Task: estimate the optB88-vdW result for Pb2SSe in Pmmn (at 1.5 GPa).
Answer: mean atomic volume 28.7 Å³/atom

Q: What does SevenNet-l3i5 (machine-learned potential) give for Ga4SeS3 in Pm?
A: The mean atomic volume is 24.4 Å³/atom.

Task: estimate the PBEsol result for Cd2Hg2SeSTe2 in Pmm2 (-0.75% biaxial strain in the (010) plane).
Answer: mean atomic volume 30.1 Å³/atom

Q: What does r2SCAN give for Ge2Sb2Se5 in Cm (-0.8% biaxial strain in the (010) plane)?
A: The mean atomic volume is 26.2 Å³/atom.

Q: What does PET-MAD-S 1.6 (machine-learned potential) give for Cd3SeTe2 in P-3m1?
A: The mean atomic volume is 26.4 Å³/atom.

Experimentally, CoFe (Pm-3m) has a volume of 11.66 Å³/atom (diffraction).
Task: estimate the EAM (force field) result for B2 CoFe in Pm-3m.
Answer: mean atomic volume 11.4 Å³/atom

Q: What does EAM (force field) give for Fe4Co2PtNi intermetallic in Amm2 (-3.6% uniaxial strain along [100]) (remark: doubtful: it relaxed to a cell whose proportions differ from the given one's by over 8%)?
A: The mean atomic volume is 11.4 Å³/atom.

Task: estimate the LDA result for TiTaSi2 in P-6m2 (-1.2% biaxial strain in the (010) plane).
Answer: mean atomic volume 14.8 Å³/atom

Task: estimate the PBE result for the nickel indium arsenide Ni6InAs in P4/mmm (-1.5% biaxial strain in the (001) plane).
Answer: mean atomic volume 12.1 Å³/atom

Task: estimate the PET-MAD-S 1.6+D3(BJ) (machine-learned potential) result for cubic AlP (+0.75% uniaxial strain along [001]).
Answer: mean atomic volume 20.3 Å³/atom

Task: estimate the GFN1-xTB (tight binding) result for ZrWS4 in P-6m2 (remark: doubtful: it relaxed to a cell whose proportions differ from the given one's by over 8%).
Answer: mean atomic volume 19.0 Å³/atom

Task: estimate the PET-MAD-S 1.6 (machine-learned potential) result for the zirconium aluminum boride ZrAlB4 in Pmmm (-1% biaxial strain in the (001) plane).
Answer: mean atomic volume 9.5 Å³/atom

Task: estimate the PBE result for TiPt3Si3Ge in Pm (-1% uniaxial strain along [010]).
Answer: mean atomic volume 15.9 Å³/atom

Q: What does MACE-MPA-0 (machine-learned potential) give for CsGaOSe in Pmm2?
A: The mean atomic volume is 26.2 Å³/atom.

Task: estimate the PET-OMat-S+D3(BJ) (machine-learned potential) result for Cd4Te3Se in P-43m.
Answer: mean atomic volume 33.2 Å³/atom

Q: What does SevenNet-0 (machine-learned potential) give for the hafnium cobalt germanide HfCo6Ge6 in P6/mmm?
A: The mean atomic volume is 13.3 Å³/atom.

Task: estimate the PET-MAD-S 1.6 (machine-learned potential) result for the potassium indium tantalum chloride K4InTaCl12 in R-3m.
Answer: mean atomic volume 28.8 Å³/atom

Q: What does SevenNet-l3i5 (machine-learned potential) give for Nb2PtCu intermetallic in P4/mmm?
A: The mean atomic volume is 16.2 Å³/atom.

Task: estimate the PBEsol result for the copper aluminum chromium selenide CuAlCr2Se6 in R3.
Answer: mean atomic volume 19.0 Å³/atom

Q: What does PBEsol give for Li2AgTl in Fm-3m?
A: The mean atomic volume is 17.0 Å³/atom.

Experimentally, unstrained MnTe2 (Pa-3) has a volume of 27.89 Å³/atom (diffraction).
Task: estimate the PBE result for the manganese telluride MnTe2 in Pa-3 (+3% biaxial strain in the (110) plane).
Answer: mean atomic volume 25.5 Å³/atom

Experiment gives AlN (P63mc) at ambient pressure a volume of 10.43 Å³/atom (diffraction).
Task: estimate the PBEsol+D3(BJ) result for rock-salt AlN (at 10 GPa).
Answer: mean atomic volume 7.8 Å³/atom

Task: estimate the PBE result for ZrMoN2 in R-3m (+1.5% uniaxial strain along [1-100]).
Answer: mean atomic volume 11.1 Å³/atom

Q: What does PBEsol give for Sc2AlGaN4 in P3m1 (-3.6% uniaxial strain along [1-100])?
A: The mean atomic volume is 12.4 Å³/atom.

Task: estimate the r2SCAN+D3(BJ) result for TiSSe in P63mc.
Answer: mean atomic volume 20.7 Å³/atom

Q: What does MACE-MPA-0 (machine-learned potential) give for the cesium vanadium phosphide CsV2P2 in I4/mmm?
A: The mean atomic volume is 22.4 Å³/atom.

Q: What does PBE+D3(BJ) give for the indium bismuth selenide InBiSe in P3m1?
A: The mean atomic volume is 27.6 Å³/atom.

As measured, unstrained C (Fd-3m) has a volume of 5.67 Å³/atom (303 K, diffraction).
Q: What does r2SCAN+rVV10 give for C in R-3m (+1% uniaxial strain along [11-20])?
A: The mean atomic volume is 9.0 Å³/atom.

In the lab, unstrained Na2Te (Fm-3m) shows a volume of 32.42 Å³/atom (diffraction).
Task: estimate the PW91 result for antifluorite Na2Te (+1.6% uniaxial strain along [111]).
Answer: mean atomic volume 33.1 Å³/atom

Q: What does PBEsol give for H2TaNbSe6 in Fm-3m (at 4 GPa)?
A: The mean atomic volume is 23.1 Å³/atom.

Task: estimate the CHGNet 0.3.0 (machine-learned potential) result for the indium scandium oxide InScO3 in R3c (at 15 GPa).
Answer: mean atomic volume 11.6 Å³/atom

Q: What does EAM (force field) give for B33 CuZr (remark: doubtful: it relaxed to a cell whose proportions differ from the given one's by over 8%)?
A: The mean atomic volume is 18.2 Å³/atom.